DFT results

Formula	Space group	Case	Functional	Result	experiment
L12 TiPd3	Pm-3m	-	PET-OMAD-S (machine-learned potential)	incompressibility 189 GPa	-
cubic zinc sulfide	-	-	PET-OMat-S (machine-learned potential)	volume per atom 20 A^3/atom	volume = 19.78 Å³/atom (diffraction)
InAl2P2As	I-4m2	-3% biaxial strain in the (001) plane	HSE06@PBE	calculated band gap E$_g$ 1.9 eV	-
rutile zinc fluoride	#136	-	GGA-PBE	volume per atom 12 A^3/atom	volume = 11.55 Å³/atom (diffraction)
Be (beryllium)	#194	under an applied pressure of 10 GPa	GGA-PBEsol	volume per atom 7 A^3/atom	Be (P63/mmc) at ambient pressure: volume = 8.11 Å³/atom (diffraction)
OsAl2	I4/mmm	-	GW (G0W0 from PBEsol)	calculated band gap E$_g$ 0.9 eV	-
ZnSiN2	R3m	+4.5% biaxial strain in the (11-20) plane	GGA-PBEsol	longitudinal acoustic velocity (polycrystalline average) 7.095 km s⁻¹; polycrystalline transverse sound velocity 4.316 km s⁻¹; θ$_D$^el 635.8 K	-
TiGeSi	#43	-	r²SCAN	lattice parameter along the a axis 4.910 angstrom; unit cell dimension b 8.638 angstrom; cell parameter along the c axis 8.421 angstrom; density 5.527 g cm⁻³; mean nearest-neighbor separation 2.577 angstrom	-
wurtzite GaN	P63mc	-	PET-OMAD-S (machine-learned potential)	C$_{44}$ 87.41 GPa; Poisson's ratio (Hill) 0.263; longitudinal acoustic velocity (polycrystalline average) 7.225 km s⁻¹; polycrystalline transverse sound velocity 4.096 km s⁻¹; θ$_D$^el 602.8 K	C44 = 105 GPa (wurtzite), Poisson's ratio = 0.183 (298 K), longitudinal speed of sound = 7.8 km/s (from the single-crystal elastic constants), transverse speed of sound = 4.444 km/s (single crystal, average of measured single-crystal elastic constants), Debye temperature = 600 K (298 K)
SrWS$_4$	#88	-	GGA-PBEsol	hole effective mass (harmonic mean over directions) 1.270 m0; Voigt–Reuss–Hill shear modulus 11.45 GPa; VRH Young's modulus 31.20 GPa; C$_{11}$ 58.93 GPa; C$_{12}$ 30.48 GPa	-
B2 PdCu	Pm-3m	+1% uniaxial strain along [110]	r²SCAN	lowest ω$_{opt}$(Γ) (< 0 if imaginary) 209.3 cm⁻¹	-
H-phase Ti$_2$AlC	-	(0001) plane strained biaxially by +1.5%	GGA-PBE	DOS within ~0.2 eV of E$_F$ 0.343 states/eV per atom; E$_{strained}$ − E$_{unstrained}$ 6.316 meV per atom; average in-plane normal stress (+ tensile, − compressive) 4.788 GPa	-